Calculated properties

When Ir8Ru (I4/mmm, No. 139) (under uniaxial strain of -1.5% in the [100] direction) is calculated with DFT-PBEsol, the cell volume per atom is 13.9 Å³ per atom.
We ran rVV10 on perfluoronaphthalene (C10F8) and found that its cell volume per atom is 12.0 Å³ per atom. In the lab, it shows a volume of 11.76 Å³/atom (100 K, diffraction).
When CuPtWNb (Pmm2, No. 25) (at a pressure of 16 GPa) is calculated with DFT-PBEsol, the theoretical electronic band gap is 0.00 eV.
We ran TM on Sr3AsClBr2 (P4/mmm, No. 123) and found that its cell volume per atom is 33.4 Å³ per atom.